{"compound": "Cu2Ga2SSe3", "space_group": "C2, monoclinic", "method": "r²SCAN", "lattice thermal conductivity along the a axis at 300 K from the Boltzmann transport equation with r2SCAN [W/(m K)]": 7.33, "BTE-calculated b-direction phonon thermal conductivity κ_ph at 300 K in r2SCAN [W/(m K)]": 6.82, "c-axis lattice thermal conductivity at 300 K from the Boltzmann transport equation with r2SCAN [W/(m K)]": 6.71, "phonon mean free path at 50% cumulative lattice thermal conductivity at 300 K (BTE, r2SCAN) [nm]": 175.0, "average lattice thermal conductivity κ_L at 300 K without isotope scattering (Boltzmann transport equation, r2SCAN) [W/(m K)]": 7.05, "four-phonon contribution to the total scattering rate of heat-carrying phonons at 300 K (BTE, r2SCAN) [%]": 12.6}
{"compound": "O6Sr2TaTm", "space_group": "P21/c, monoclinic", "method": "r²SCAN", "lattice thermal conductivity along the a axis at 300 K from the Boltzmann transport equation with r2SCAN [W/(m K)]": 3.37, "BTE-calculated b-direction phonon thermal conductivity κ_ph at 300 K in r2SCAN [W/(m K)]": 3.36, "c-axis lattice thermal conductivity at 300 K from the Boltzmann transport equation with r2SCAN [W/(m K)]": 3.45, "phonon mean free path at 50% cumulative lattice thermal conductivity at 300 K (BTE, r2SCAN) [nm]": 18.9, "average lattice thermal conductivity κ_L at 300 K without isotope scattering (Boltzmann transport equation, r2SCAN) [W/(m K)]": 3.43, "four-phonon contribution to the total scattering rate of heat-carrying phonons at 300 K (BTE, r2SCAN) [%]": 10.5}
{"compound": "SrCaSn", "space_group": "Pnma", "method": "r2SCAN+rVV10", "lattice thermal conductivity along the a axis at 300 K from the Boltzmann transport equation with r2SCAN [W/(m K)]": 1.98, "BTE-calculated b-direction phonon thermal conductivity κ_ph at 300 K in r2SCAN [W/(m K)]": 2.44, "c-axis lattice thermal conductivity at 300 K from the Boltzmann transport equation with r2SCAN [W/(m K)]": 2.11, "phonon mean free path at 50% cumulative lattice thermal conductivity at 300 K (BTE, r2SCAN) [nm]": 26.0, "average lattice thermal conductivity κ_L at 300 K without isotope scattering (Boltzmann transport equation, r2SCAN) [W/(m K)]": 2.21, "four-phonon contribution to the total scattering rate of heat-carrying phonons at 300 K (dispersion-corrected r2SCAN) [%]": 11}
{"compound": "Ca2OSe", "space_group": "Pmmn", "method": "r²SCAN", "lattice thermal conductivity along the a axis at 300 K from the Boltzmann transport equation with r2SCAN [W/(m K)]": 5.35, "BTE-calculated b-direction phonon thermal conductivity κ_ph at 300 K in r2SCAN [W/(m K)]": 8.25, "c-axis lattice thermal conductivity at 300 K from the Boltzmann transport equation with r2SCAN [W/(m K)]": 4.10, "phonon mean free path at 50% cumulative lattice thermal conductivity at 300 K (BTE, r2SCAN) [nm]": 12.8, "average lattice thermal conductivity κ_L at 300 K without isotope scattering (Boltzmann transport equation, r2SCAN) [W/(m K)]": 6.05, "four-phonon contribution to the total scattering rate of heat-carrying phonons at 300 K (BTE, r2SCAN) [%]": 9.3}
{"compound": "La2ReO5", "space_group": "I4/m", "method": "r²SCAN", "lattice thermal conductivity along the a axis at 300 K from the Boltzmann transport equation with r2SCAN [W/(m K)]": 6.05, "BTE-calculated b-direction phonon thermal conductivity κ_ph at 300 K in r2SCAN [W/(m K)]": 6.05, "c-axis lattice thermal conductivity at 300 K from the Boltzmann transport equation with r2SCAN [W/(m K)]": 6.25, "phonon mean free path at 50% cumulative lattice thermal conductivity at 300 K (BTE, r2SCAN) [nm]": 75.6, "average lattice thermal conductivity κ_L at 300 K without isotope scattering (Boltzmann transport equation, r2SCAN) [W/(m K)]": 6.12, "four-phonon contribution to the total scattering rate of heat-carrying phonons at 300 K (BTE, r2SCAN) [%]": 4.1}
{"compound": "pyrochlore-type lanthanum zirconate", "method": "r²SCAN", "lattice thermal conductivity along the a axis at 300 K from the Boltzmann transport equation with r2SCAN [W/(m K)]": 2.44, "BTE-calculated b-direction phonon thermal conductivity κ_ph at 300 K in r2SCAN [W/(m K)]": 2.44, "c-axis lattice thermal conductivity at 300 K from the Boltzmann transport equation with r2SCAN [W/(m K)]": 2.44, "phonon mean free path at 50% cumulative lattice thermal conductivity at 300 K (BTE, r2SCAN) [nm]": 26.1, "average lattice thermal conductivity κ_L at 300 K without isotope scattering (Boltzmann transport equation, r2SCAN) [W/(m K)]": 2.44, "four-phonon contribution to the total scattering rate of heat-carrying phonons at 300 K (BTE, r2SCAN) [%]": 15.3, "expt.": "thermal conductivity 1.5 W/(m K), thermal conductivity 2.14 W/(m K) (polycrystal, 95.5% dense, 295 K, laser flash)"}
{"compound": "BaGa2As2", "space_group": "P2/m", "method": "r²SCAN", "lattice thermal conductivity along the a axis at 300 K from the Boltzmann transport equation with r2SCAN [W/(m K)]": 2.84, "BTE-calculated b-direction phonon thermal conductivity κ_ph at 300 K in r2SCAN [W/(m K)]": 3.94, "c-axis lattice thermal conductivity at 300 K from the Boltzmann transport equation with r2SCAN [W/(m K)]": 2.66, "phonon mean free path at 50% cumulative lattice thermal conductivity at 300 K (BTE, r2SCAN) [nm]": 34.8, "average lattice thermal conductivity κ_L at 300 K without isotope scattering (Boltzmann transport equation, r2SCAN) [W/(m K)]": 3.18, "four-phonon contribution to the total scattering rate of heat-carrying phonons at 300 K (BTE, r2SCAN) [%]": 5.4}
{"compound": "hexagonal perovskite Ba5Nb4O15", "method": "r²SCAN", "lattice thermal conductivity along the a axis at 300 K from the Boltzmann transport equation with r2SCAN [W/(m K)]": 2.92, "BTE-calculated b-direction phonon thermal conductivity κ_ph at 300 K in r2SCAN [W/(m K)]": 2.92, "c-axis lattice thermal conductivity at 300 K from the Boltzmann transport equation with r2SCAN [W/(m K)]": 2.04, "phonon mean free path at 50% cumulative lattice thermal conductivity at 300 K (BTE, r2SCAN) [nm]": 22.7, "average lattice thermal conductivity κ_L at 300 K without isotope scattering (Boltzmann transport equation, r2SCAN) [W/(m K)]": 2.63, "four-phonon contribution to the total scattering rate of heat-carrying phonons at 300 K (BTE, r2SCAN) [%]": 8.9}
{"compound": "orthorhombic lanthanum indate", "method": "r²SCAN", "lattice thermal conductivity along the a axis at 300 K from the Boltzmann transport equation with r2SCAN [W/(m K)]": 3.92, "BTE-calculated b-direction phonon thermal conductivity κ_ph at 300 K in r2SCAN [W/(m K)]": 3.90, "c-axis lattice thermal conductivity at 300 K from the Boltzmann transport equation with r2SCAN [W/(m K)]": 3.99, "phonon mean free path at 50% cumulative lattice thermal conductivity at 300 K (BTE, r2SCAN) [nm]": 41.0, "average lattice thermal conductivity κ_L at 300 K without isotope scattering (Boltzmann transport equation, r2SCAN) [W/(m K)]": 3.95, "four-phonon contribution to the total scattering rate of heat-carrying phonons at 300 K (BTE, r2SCAN) [%]": 11.8}
{"compound": "B3O9ScSr3", "space_group": "R-3, rhombohedral", "method": "r²SCAN", "lattice thermal conductivity along the a axis at 300 K from the Boltzmann transport equation with r2SCAN [W/(m K)]": 1.78, "BTE-calculated b-direction phonon thermal conductivity κ_ph at 300 K in r2SCAN [W/(m K)]": 1.78, "c-axis lattice thermal conductivity at 300 K from the Boltzmann transport equation with r2SCAN [W/(m K)]": 2.33, "phonon mean free path at 50% cumulative lattice thermal conductivity at 300 K (BTE, r2SCAN) [nm]": 13.6, "average lattice thermal conductivity κ_L at 300 K without isotope scattering (Boltzmann transport equation, r2SCAN) [W/(m K)]": 1.98, "four-phonon contribution to the total scattering rate of heat-carrying phonons at 300 K (BTE, r2SCAN) [%]": 9.0}
{"compound": "epsilon-indium monoselenide", "method": "r2SCAN+rVV10", "lattice thermal conductivity along the a axis at 300 K from the Boltzmann transport equation with r2SCAN [W/(m K)]": 11.48, "BTE-calculated b-direction phonon thermal conductivity κ_ph at 300 K in r2SCAN [W/(m K)]": 11.48, "c-axis lattice thermal conductivity at 300 K from the Boltzmann transport equation with r2SCAN [W/(m K)]": 1.47, "phonon mean free path at 50% cumulative lattice thermal conductivity at 300 K (BTE, r2SCAN) [nm]": 85.7, "average lattice thermal conductivity κ_L at 300 K without isotope scattering (Boltzmann transport equation, r2SCAN) [W/(m K)]": 8.30, "four-phonon contribution to the total scattering rate of heat-carrying phonons at 300 K (BTE, r2SCAN) [%]": 15.2, "expt.": "InSe (γ, R3m): thermal conductivity 10.42 W/(m K) (in the basal plane), thermal conductivity 0.76 W/(m K) (along c)"}
{"compound": "MgGeAs2 (magnesium germanium arsenide)", "space_group": "I-42d, tetragonal", "method": "r²SCAN", "lattice thermal conductivity along the a axis at 300 K from the Boltzmann transport equation with r2SCAN [W/(m K)]": 15.24, "BTE-calculated b-direction phonon thermal conductivity κ_ph at 300 K in r2SCAN [W/(m K)]": 15.24, "c-axis lattice thermal conductivity at 300 K from the Boltzmann transport equation with r2SCAN [W/(m K)]": 17.08, "phonon mean free path at 50% cumulative lattice thermal conductivity at 300 K (BTE, r2SCAN) [nm]": 169.4, "average lattice thermal conductivity κ_L at 300 K without isotope scattering (Boltzmann transport equation, r2SCAN) [W/(m K)]": 16.21, "four-phonon contribution to the total scattering rate of heat-carrying phonons at 300 K (BTE, r2SCAN) [%]": 9.6}